{"compound": "NaI", "system": "thin (110)-oriented layer, t ≈ 11 Å, outermost Na atoms replaced with Ag", "method": "HSE06@PBE", "VBM depth below vacuum [eV]": 6.9}
{"compound": "lonsdaleite (C)", "space_group": "P63/mmc", "system": "(0001) surface, 10.4 Å film, hydrogen-capped", "method": "HSE06@PBE", "VBM depth below vacuum [eV]": 3.8}
{"compound": "TiO₂(B)", "system": "(100) surface, thickness t = 11.7 Å", "method": "GGA-PBEsol", "VBM depth below vacuum [eV]": 7.6, "experiment": "TiO2 (anatase, I41/amd): ionisation energy = 7.3 eV (valence band maximum relative to vacuum)"}
{"compound": "MgTe (101̄0)", "space_group": "P6₃mc, no. 186", "system": "thickness t = 4.0 Å", "method": "vdW-DF-cx", "VBM depth below vacuum [eV]": 5.6}
{"compound": "GaAlS3", "space_group": "C2/m", "system": "(010) surface, 5.4 Å film", "method": "HSE06@PBE", "remark": "doubtful: the cells may differ in a second way, such as a distortion that only some of them made, so their differences needn't come from the stated change", "VBM depth below vacuum [eV]": 6.7}
{"compound": "HfSnS₂Se₂", "space_group": "Pm, no. 6", "system": "two-dimensional (2D) nanosheet, 2-layer", "method": "HSE", "remark": "doubtful", "VBM depth below vacuum [eV]": 6.2}
{"compound": "ordered SnS₀.₅Se₀.₅", "space_group": "Amm2, no. 38", "system": "two-dimensional (2D) nanosheet, 1-layer-thick film", "method": "rev-vdW-DF2", "remark": "doubtful", "VBM depth below vacuum [eV]": 4.5}
{"compound": "Pb3Bi2Sb4Te12", "system": "sheet", "method": "GGA-PBE", "VBM depth below vacuum [eV]": 5.2}
{"compound": "SiO2", "space_group": "I41/amd", "system": "(100) surface, 3.5 Å film", "method": "r²SCAN", "VBM depth below vacuum [eV]": 8.4, "experiment": "SiO2 (amorphous): ionisation energy = 9.4 eV"}
{"compound": "chalcopyrite MgSiN₂ (110)", "system": "thickness t = 6.5 Å", "method": "r²SCAN", "VBM depth below vacuum [eV]": 5.4}
{"compound": "ordered Sc₀.₅Al₀.₅N (112̄0)", "space_group": "P3m1, no. 156", "system": "thickness t = 10.0 Å", "method": "SCAN", "VBM depth below vacuum [eV]": 4.4}
{"compound": "B1 KCl (110)", "system": "thickness t = 8.8 Å", "method": "HSE06@PBE", "VBM depth below vacuum [eV]": 6.8, "experiment": "KCl (Fm-3m): ionisation energy = 8.6 eV (slow-electron absorption)"}